MACE-MPA-0 (machine-learned potential) predicts that In₂PbMo₂O₈ [R3̄m] has an elastic constant C11 of 21.34 GPa, an elastic constant C12 of 25.57 GPa, an elastic constant C13 of 15.59 GPa, an elastic constant C33 of 22.61 GPa and an elastic constant C44 of -70.67 GPa.
PBEsol gives LiCu₂F₆ [P321] (remark: doubtful) a volume of 10.4 Å³ per atom.
HSE06 predicts that Ba₂GaSbO₆ [Fm3̄m] has a computed smallest direct gap of 2.171 eV.
HSE06 gives PbTi₂SnO₆ [Fm3̄m] (at 4 GPa) a computed band gap of 2.21 eV.
optB88-vdW gives IrNi3Cu4 [Cmm2] a net moment of 0.11 μB per atom.
MACE-MPA-0 (machine-learned potential) gives HgZn₆Te₇ [I4̄m2] an energy of formation of -0.45 eV per atom.
HSE06 gives yttrium monocarbide (YC) [Cmcm] a density of states within about 0.2 eV of the Fermi level of 0.307 states/eV per atom and a mean Fermi velocity of 6.603 10⁵ m/s.
r2SCAN+D3(BJ) predicts that Bi2Ge3O9 [P63/m] (-3.6% biaxial strain in the (11-20) plane) has a volume of 14.0 Å³ per atom. Experimentally, unstrained Bi2Ge3O9 (P63/m) has a volume of 14.86 Å³/atom (diffraction).